Calculations on neutral antisite hafnium on the nickel sublattice in Ni$_4$HfAs$_2$ in No. 136 (28-atom cell, from the pure elements) with MACE-MPA-0 (machine-learned potential) yield a formation energy of 0.24 eV. Calculations on tetragonal TlInTe2 in I4/mcm with BLYP (remark: doubtful: it includes the strain energy of another functional's geometry) yield a formation energy of -0.37 eV atom⁻¹. In experiments on AlIr (Pm-3m), the formation enthalpy is -185.5 kJ/mol (powder, direct synthesis calorimetry). Calculations on B2 AlIr in No. 221 with PBEsol yield a formation energy of -0.93 eV atom⁻¹. Calculations on the CoRh(11$\bar{2}$0) surface in No. 166 (5.3 Å film) with PBE yield a mean NN distance of 2.480 angstrom, a separation of the film's two opposite outermost atomic planes of 3.906 angstrom and a min. internuclear distance of 2.442 angstrom. With HSE06@PBE, we obtain for the β-SiC(1 1 0) surface (9.3 Å film, hydrogen-capped) an electron affinity χ of 2.73 eV. Calculations on a sheet of SnSSe in C2/m (1 layer) with TPSS yield an electron affinity χ of 5.18 eV. With PET-OMat-S (machine-learned potential), we obtain for TiHf$_4$Ta$_3$Si$_8$ in No. 25 a cell volume per atom of 16.8 Å^3/atom. Experimentally, bulk CaSe (NaCl type, Fm-3m) has a smallest direct gap of 4.9 eV (single crystal, 2 K, direct gap at X point). Calculations on the rock-salt CaSe(0 0 1) surface in No. 225 (8.8 Å film) with LDA yield a computed minimum direct band gap of 2.173 eV. Calculations on NiCoWFe in No. 67 with LAK yield a density of electronic states g(E) within roughly 0.4 eV on either side of the Fermi level of 0.536 states/eV per atom, a degree of spin polarisation around E$_F$ of -30.40 % and a maximum local spin moment of 2.589 μ_B. With PBE, we obtain for the (11-20) surface of KO3Br in R3m (12.1 Å film) a specific surface energy of 0.11 J/m2. Calculations on the CuSr$_2$O$_2$Br$_2$(1 0 0) surface in No. 139 (10.0 Å film) with LDA yield a vacuum work function of 4.00 eV. Calculations on the IrBa$_2$O$_4$(0 0 1) surface in No. 139 (6.5 Å film) with r2SCAN (remark: doubtful: it includes the strain energy of another functional's geometry) yield a specific surface energy of 0.45 J/m2. Calculations on a silicon-for-arsenic substitution (site 2 of 2) in Al$_2$In$_2$As$_2$SbP in No. 6 (12.5% Si) with PBE yield a computed width of the largest electronic gap close to E$_F$ of 0.253 eV and a computed E$_{LUMO}$ − E$_{HOMO}$ of 0.000 eV. With r2SCAN, we obtain for VW2SiGe5 in Cm a density of electronic states g(E) within roughly 0.4 eV on either side of the Fermi level of 0.300 states/eV per atom and a mixing energy relative to VW$_2$Si$_6$ and VW$_2$Ge$_6$ in the C2/m structure of 13.88 meV per atom. With SevenNet-0 (machine-learned potential), we obtain for Nb$_3$Zr$_2$CN$_4$ in No. 71 a cell volume per atom of 11.7 Å^3/atom. Calculations on neutral antisite copper on the silicon sublattice in AlCuSiSe$_4$ in No. 82 (35-atom cell) with PBE yield a computed width of the largest electronic gap close to E$_F$ of 1.378 eV and a computed E$_{LUMO}$ − E$_{HOMO}$ of 0.000 eV.